formula & symmetry & experimental value & method & remark & result \\
\hline
MnFe$_2$Sn & Fm$\bar{3}$m, no. 225 & MnFe2Sn (P63/mmc): saturation moment per atom 1.468 μB (polycrystal, 10 K) & HLE17 & not the ground state & net spin moment 1.96 μB per atom \\
Sc4GeO8 & C2/m & - & r²SCAN & - & ⟨ε$_∞$⟩ 4.080; orientationally averaged refractive index in the long-wavelength limit 2.020 \\